First-principles data

Crystal	Space group	Case	Functional	Remark	Result	observed
In4PAs2Sb	Pmm2	+1.2% biaxial strain in the (001) plane	PET-OMat-S (machine-learned potential)	-	cell volume per atom 30.7 Å³ per atom	-
Ta2PdS6	-	atomically thin sheet, strained +1.6% along both in-plane axes	CHGNet 0.3.0 (machine-learned potential)	-	elastic strain energy 3.422 meV/atom; average in-plane stress (tensile positive) 1.007 N/m	-
trigonal Ga2AlN3	No. 156	[11-20] axis strained uniaxially by +3%	GW (G0W0 from PBEsol)	-	calculated E_gap 3.60 eV	Ga2AlN3 (alloy, P63mc): band gap 4.09 eV (film, photoluminescence peak)
cubic TiNi2Au	No. 225	-	DFT (LDA)	-	near-Fermi-level density of states (DOS, window half-width ≈ 0.2 eV) 1.019 states/eV per atom; average Fermi velocity 3.119 10⁵ m/s	-
CrZr2CN2	P3m1	at 6 GPa	DFT-PBE	-	unit-cell edge length a 3.207 Å; c lattice constant 7.396 Å; density ρ 6.917 g/cc; average distance from each atom to its closest neighbor 2.176 Å; mean bond length between the Cr site and its 6 nearest neighbours 2.154 Å	-
SnGe2SiS5	Cm	-	DFT-PBE	-	density ρ 3.718 g/cc; average distance from each atom to its closest neighbor 2.356 Å; unit-cell edge length a 11.82 Å; b 5.388 Å; c lattice constant 8.608 Å; β angle of the conventional unit cell 132.5 °	-
tetragonal Ca2CdNiO6	No. 123	-	DFT-PBEsol	-	near-Fermi-level density of states (DOS, window half-width ≈ 0.2 eV) 0.675 states/eV per atom; spin polarization around the Fermi energy -61.95 %	-
tetragonal In6P5As	No. 115	-	SevenNet-0 (machine-learned potential)	-	elastic modulus C44 29.45 GPa	-
L12 MnPt3	Pm-3m	-	revPBE	-	bulk elastic modulus 195 GPa	-
monoclinic Fe3Pt5	No. 6	-	MACE-MPA-0 (machine-learned potential)	-	G_Hill 71.28 GPa; Young's modulus E in the Hill approximation 192.6 GPa; isotropic Poisson ratio (VRH) 0.351; polycrystalline P-wave velocity 4.368 km/s; shear sound speed (polycrystalline) 2.092 km/s; elastic-constant Debye temperature TD 286.8 K	-
tetragonal KAlTe2	No. 140	-1% isotropic strain within the (001) plane	DFT-PBEsol	without LO-TO splitting	highest phonon wavenumber at q = 0 (without LO–TO splitting) 336 cm⁻¹	-
orthorhombic HfSn3O8	No. 21	-	PBE0@PBE	-	calculated E_gap 4.96 eV	-
Li2MnSnO4	Imma	-	DFT-r2SCAN	-	highest spin magnetic moment among all atomic sites 4.510 μ_B	-
trigonal ordered Ta0.5Nb0.5N	No. 156	-	DFT-PBE	-	unit-cell edge length a 3.167 Å; c lattice constant 6.057 Å; density ρ 9.529 g/cc; average distance from each atom to its closest neighbor 1.981 Å	-
orthorhombic TiZr2TaSi4	No. 47	-	DFT-r2SCAN	doubtful: it includes the strain energy of another functional's geometry	formation energy -0.44 eV atom⁻¹	-
monoclinic Al3Se2S	No. 8	-	HSE06@PBE	-	calculated E_gap 1.91 eV	-
tetragonal Zr2CuZnSi4	No. 115	-	DFT-PBEsol	-	cell volume per atom 15.3 Å³ per atom	-
MnP-type iron arsenide	-	under 10 GPa pressure	DFT-r2SCAN	doubtful	near-Fermi-level density of states (DOS, window half-width ≈ 0.2 eV) 0.087 states/eV per atom	-
antifluorite rubidium selenide	No. 225	-	HSE06@PBE	-	calculated E_gap 2.64 eV	-
InGaN2	P3m1	+2% biaxial strain in the (10-10) plane	DFT-PBEsol	-	c lattice constant 5.610 Å; density ρ 6.428 g/cc; average distance from each atom to its closest neighbor 2.007 Å; shortest bond length from N to its first coordination sphere 1.944 Å; maximum distance from N to its first-shell neighbors 2.200 Å; out-of-plane strain normal to (10-10) -1.519 %	-
trigonal CuGaS2 (copper gallium disulfide)	No. 156	-4.5% isotropic strain within the (0001) plane	DFT-PBE	-	unit-cell edge length a 3.645 Å; c lattice constant 6.433 Å; density ρ 4.429 g/cc; average distance from each atom to its closest neighbor 2.249 Å; shortest bond length from Cu to its first coordination sphere 2.252 Å; maximum distance from Cu to its first-shell neighbors 2.286 Å	unstrained CuGaS2 (chalcopyrite, I-42d): density 4.35 g/cm³
trigonal TaV2CN2	No. 156	with the lattice vectors of TaNb2CN2	DFT-PBE	-	average distance from each atom to its closest neighbor 2.208 Å; mean bond length between the V site and its 6 nearest neighbours 2.214 Å	-
ReMn5Pt2	P4/mmm	+1.5% biaxial strain in the (001) plane	SevenNet-l3i5 (machine-learned potential)	doubtful: it relaxed to a cell whose proportions differ from the given one's by over 8%	cell volume per atom 13.8 Å³ per atom	-
tetragonal SrTiO3 (strontium titanium oxide)	No. 140	with the lattice vectors of SrZrO3	DFT-PBE	doubtful	directional harmonic mean hole mass ⟨1/mh*⟩⁻¹ 1.352 mₑ	-